DFT results

Calculations on ZrNbLa4O10 (Amm2, No. 38) with rSCAN yield a theoretical band gap of 0.00 eV.

Calculations on NiPtHf2Si2 (R3m, No. 160) with PBEsol (remark: doubtful) yield a mean electronic relative permittivity of 17.63 and a long-wavelength refractive index (mean over directions) of 4.199.

Calculations on double perovskite WNiBa2O6 with r2SCAN yield a volume of 13.2 Å³/atom. In the lab, it shows a volume of 13.12 Å³/atom (diffraction).

Calculations on C2F4 (P2_1/c, No. 14) with evGW0@r2SCAN yield a theoretical smallest direct gap of 9.216 eV.

Calculations on Ni4Pd3Mn (I4/mmm, No. 139) with HSE06 yield a formation energy of -0.29 eV/atom.

With PBEsol, we obtain for Cu6Sn2BiSb (P-6m2) a formation energy of 0.17 eV/atom.

With r2SCAN+D3(BJ), we obtain for ordered Hf0.5Ti0.5S2 (C2/m, No. 12) a volume of 20.6 Å³/atom.

Calculations on Ru2CoSb (Fm-3m, No. 225) with SevenNet-l3i5 (machine-learned potential) yield a volume of 14.9 Å³/atom.

Calculations on BrI (Cmcm) (started as Cmc21) with HSE06+D3(BJ) yield a theoretical band gap of 1.73 eV.

With HSE12, we obtain for Cr3Cu2SbS8 (R-3m, No. 166) a volume of 18.1 Å³/atom.

Calculations on CuPt7 (Fm-3m, No. 225) with SG4 yield a formation energy of -0.08 eV/atom.

With r2SCAN+D3(BJ), we obtain for PoSbBr (P3m1, No. 156) a bulk modulus of 28 GPa.

Calculations on Ni2CeMgP2 (P-3m1, No. 164) with PBEsol+U yield a volume of 15.1 Å³/atom.

Calculations on an atomically thin sheet of HfO2 with optB88-vdW yield a theoretical smallest direct gap of 5.321 eV.

With r2SCAN, we obtain for an atomically thin sheet of MoTaS2Se2 (uniaxial strain of +4% parallel to the shortest primitive vector, no Poisson relaxation) a mean distance to the nearest neighbour of 2.481 Å, a height between the outermost atoms of 3.162 Å, a shortest distance from Mo to its first shell of neighbours of 2.426 Å and a longest distance from Mo to its first shell of neighbours of 2.572 Å.

With HSE06, we obtain for Zn5CdSTe3Se2 (Pm, No. 6) a formation energy of -0.70 eV/atom.

With HSE06, we obtain for NiCaO3 (Pm-3m, No. 221) (remark: doubtful) a magnetic moment of 0.13 μB/atom.

With r2SCAN+D3(BJ), we obtain for Sn4S4SeTe3 (P3m1, No. 156) ((0001) in-plane biaxial strain of -1%) a strain normal to the (0001) plane of 0.796 %.

Calculations on Ga3In2P4As (Cm, No. 8) (at 2 GPa) with r2SCAN yield a volume of 22.2 Å³/atom.

With r2SCAN, we obtain for In2Cu2Pd (R-3m, No. 166) a density of 9.514 g/cm³, a mean distance to the nearest neighbour of 2.669 Å, a lattice constant a of 4.416 Å, a lattice constant c of 14.36 Å and a mean distance from the In site to its 14 nearest neighbours of 2.949 Å.

Calculations on Ti2CuAl (Pmmm) (+3% biaxial strain in the (001) plane) with PET-OMat-S (machine-learned potential) yield an energy relative to the unstrained cell of 17.10 meV/atom and a mean in-plane stress, positive in tension of 5.690 GPa.

With HSE06+D3, we obtain for CB4Cl6O (R3m, No. 160) (remark: doubtful: the result may have an error that comes from the set-up or the analysis) an electron effective mass of 2.53 m_e.

With r2SCAN, we obtain for MnFe (Pmma, No. 51) (remark: doubtful) a volume of 10.1 Å³/atom.

Calculations on PbTe (P63/mmc) with HSE06 yield a lattice constant a of 4.529 Å, a lattice constant c of 7.915 Å, a density of 7.909 g/cm³, a mean distance to the nearest neighbour of 3.279 Å, a shortest distance from Te to its first shell of neighbours of 3.279 Å and a longest distance from Te to its first shell of neighbours of 3.279 Å. Measurements on PbTe (altaite, Fm-3m) find a density of 8.2459 g/cm³ (298 K, X-ray).